Calculations on KMn3O6 (Cmcm) with r2SCAN+U yield a V/N of 14.2 Å3/atom.
Calculations on Os2MnSn (Fm-3m) with r²SCAN yield a V/N of 15.1 Å3/atom.
Calculations on BiCdO2Br (Cmcm) with r2SCAN+rVV10 yield a V/N of 18.9 Å3/atom.
With PBE, we obtain for NbSb2 (C2/m) a V/N of 23.1 Å3/atom. Experimentally, it has a volume of 22.25 Å³/atom (130 K, diffraction).
With PBE, we obtain for PuBC (Cmcm) a V/N of 12.3 Å3/atom.
Calculations on K2RuBr6 (I4/mmm) with r2SCAN+rVV10 yield a V/N of 29.6 Å3/atom.
With r2SCAN+rVV10, we obtain for RuC3O3Br2 (C2/m) a V/N of 18.9 Å3/atom.
Calculations on Mn5O8 (C2/m) with r2SCAN+U yield a V/N of 12.2 Å3/atom. Experimentally, it has a volume of 10.42 Å³/atom (diffraction).
Calculations on PaTaO5 (Pma2) with PBEsol yield a V/N of 14.2 Å3/atom.
With PBE, we obtain for VNi3Al2 (P-3m1) a V/N of 12.2 Å3/atom.
With r2SCAN+U, we obtain for K2CoPdF6 (P2_1/c) a V/N of 14.4 Å3/atom.
Calculations on FeTa4Te4 (Cccm) with r2SCAN+rVV10 yield a V/N of 28.7 Å3/atom.
With PBE, we obtain for Ni2Be3B2 (C2/c) a V/N of 7.8 Å3/atom.
Calculations on K3As (Fm-3m) with r2SCAN+rVV10 yield a V/N of 31.9 Å3/atom. Experimentally, K3As (P63/mmc) has a volume of 36.99 Å³/atom (diffraction).
With r²SCAN, we obtain for LaMn2As2 (I4/mmm) a V/N of 20.5 Å3/atom.
Calculations on Ag2Pd3O4 (P6/mmm) with HSE06 yield a V/N of 20.2 Å3/atom.